First-principles data

Crystal & Space group & System & Method & Remark & Result & experimental value \\
\hline
La2Zn3Ge & Pmm2 & Hg substituting for Zn (next to 2 Ge and 1 Zn), 1 in 12 & DFT-HSE06 & - & density of states N(E) averaged over approximately E$_{F}$ ± 0.4 eV 0.617 states/eV per atom & - \\
ZrSe$_{2}$I$_{2}$ & - & tellurium replacing selenium (site 1 of 2) in a sheet, sublattice concentration 1/12 & DFT-r2SCAN & - & calculated largest spacing between adjacent energy levels near the Fermi level 1.603 eV; calculated E$_{LUMO}$ − E$_{HOMO}$ 1.603 eV & - \\
Ga$_{4}$NAs$_{2}$Sb & I$\bar{4}$2m, No. 121 & (100) surface, slab thickness = 5.5 Å & DFT-PBEsol & - & surface energy per unit area 0.82 J/m² & - \\
Ni$_{5}$Pt$_{3}$ & R3m, No. 160 & (11$\bar{2}$0) surface, slab thickness = 5.3 Å & DFT-PBEsol & - & density of states N(E) averaged over approximately E$_{F}$ ± 0.2 eV 1.928 states/eV per atom; DOS spin polarization near E$_{F}$ -65.89 %; largest single-site spin moment (m$_{max}$) 0.928 Bohr magnetons & - \\
MnCuZn6 & P4/mmm & neutral Mn-on-Cu antisite, 32-atom cell & DFT-r2SCAN & - & average displacement of first-nearest-neighbor atoms away from the defect site 0.026 Å; maximum atomic displacement in the host lattice 0.067 Å & - \\
CaAg2S2 & P-3m1 & - & DFT-PBEsol & - & calculated largest spacing between adjacent energy levels near the Fermi level 0.768 eV; calculated E$_{LUMO}$ − E$_{HOMO}$ 0.768 eV & - \\
Co$_{3}$W & Pmmn, No. 59 & - & EAM (force field) & doubtful: it relaxed to a cell whose proportions differ from the given one's by over 8% & cell volume per atom 12.1 Å³/atom & Co3W (P63/mmc): volume 11.69 Å³/atom (diffraction) \\
AlInAsSb & Pm, No. 6 & selenium replacing antimony (next to 1 Al and 3 In), sublattice concentration 1/6 & DFT-r2SCAN & doubtful & energy of substitution -0.36 eV & - \\